Simulation summary

1. pyrophanite (manganese(II) titanate) in R-3: GGA-PBE mass density 4.568 g/cm^3, mean nearest-neighbour distance 1.934 Å, unit cell dimension a 5.161 Å, c 14.26 Å, average distance from the Ti site to its 6 nearest neighbors 2.005 Å; vs observed: density = 4.54 g/cm³ (pyrophanite, specific gravity of mineral), a = 5.138, c = 14.282 Å (ilmenite, powder, 300 K, hexagonal setting, joint x-ray and neutron Rietveld refinement)
2. S4VZr in Pc, magnetic ordering: ferromagnetic: B3LYP magnetic moment 0.2 μB/atom
3. C2GeSi in C2/m: GGA-PBE formation energy per atom 0.7 eV per atom
4. Al2Ga2PSb3 in Pm, +2.25% (001) biaxial strain: GGA-PBEsol strain-induced change in total energy 9.293 meV per atom, avg. in-plane stress (+ = tension) 2.450 GPa
5. Cl2GeLa2 in R-3m: rev-vdW-DF2 bulk modulus B 27 GPa
6. rutile stannic oxide, +0.75% [100] uniaxial strain: GGA-PBEsol mean atomic volume 12 Å3/atom; vs observed: unstrained SnO2 (P42/mnm): volume = 11.92 Å³/atom (diffraction)
7. In2Ga3Sb5 in R3m, -2% biaxial strain in the (0001) plane: GGA-PBE calculated band-gap energy 0.0 eV; vs observed: unstrained Ga0.6In0.4Sb (alloy, F-43m): band gap = 0.4 eV (polycrystal, 300 K, electrical and optical)
8. S5SeTaW2, 2D sheet: GGA-PBE mean nearest-neighbour distance 2.439 Å, thickness excluding van der Waals radii 3.301 Å, unit cell dimension a 3.274 Å, unit cell dimension b 17.01 Å, average distance from the Ta site to its 6 nearest neighbors 2.487 Å